Computed values

[r²SCAN+SOC] Ti3MoN2 [C2/m]: atomic volume = 12.3 Å³ per atom
[DFT-r2SCAN] HfFeP [Pnma]: atomic volume = 13.4 Å³ per atom
[DFT-r2SCAN] MgCd2Y3PtCu2 [Amm2]: atomic volume = 21.3 Å³ per atom
[vdW-DF-C09] Bi4SeS3Cl4 [Pm]: atomic volume = 25.5 Å³ per atom
[PET-MAD-S 1.6 (machine-learned potential)] Ru2PtCuAl2 [P4/mmm]: atomic volume = 13.4 Å³ per atom
[DFT-PBEsol] Ti2RuSi2 [P4/mbm]: atomic volume = 14.3 Å³ per atom
[DFT-r2SCAN] InAuNiSn [C2/m]: atomic volume = 19.6 Å³ per atom
[DFT-PBEsol] Ba5Se2S2Te [Immm]: atomic volume = 35.4 Å³ per atom
[DFT-r2SCAN] HfZrMnSi2 [C2/m]: atomic volume = 16.0 Å³ per atom
[DFT-PBEsol] PtCo2Ru2Al5 [C2/m]: atomic volume = 14.0 Å³ per atom
[optB88-vdW] TaPtSe2Te2 [Pm]: atomic volume = 25.8 Å³ per atom
[DFT-r2SCAN] C14 TiZn2: atomic volume = 14.8 Å³ per atom [expt.: volume 15.19 Å³/atom (diffraction)]
[DFT-PBEsol] InGa2AlP2As2 [Fmm2]: atomic volume = 22.7 Å³ per atom
[DFT-PBEsol] ScPtAg [P4/nmm]: atomic volume = 17.4 Å³ per atom
[DFT-PBEsol] Mg3Be3NiO8 [C2/m]: atomic volume = 8.2 Å³ per atom
[DFT-HSE06] Ga2AlInP3As [Cm]: atomic volume = 22.2 Å³ per atom
[rVV10] Bi2Sb4S3Te6 [Cm]: atomic volume = 31.9 Å³ per atom
[r²SCAN+D3(BJ)] ScO [R-3m]: atomic volume = 14.1 Å³ per atom
[DFT-r2SCAN] La2AgCu [Pmc21]: atomic volume = 26.7 Å³ per atom
[DFT-PBEsol] Cu3In [Immm]: atomic volume = 13.6 Å³ per atom
[AM05] MgHgTe2 [Pmn21]: atomic volume = 34.0 Å³ per atom
[PET-OMat-S (machine-learned potential)] MnPd10 [C2/m]: atomic volume = 15.2 Å³ per atom
[SevenNet-l3i5 (machine-learned potential)] WRhPt [I4mm]: atomic volume = 15.4 Å³ per atom
[DFT-HSE06] CoRuPt2Ni3 [Imm2] (remark: doubtful: the cell isn't fully relaxed): atomic volume = 13.3 Å³ per atom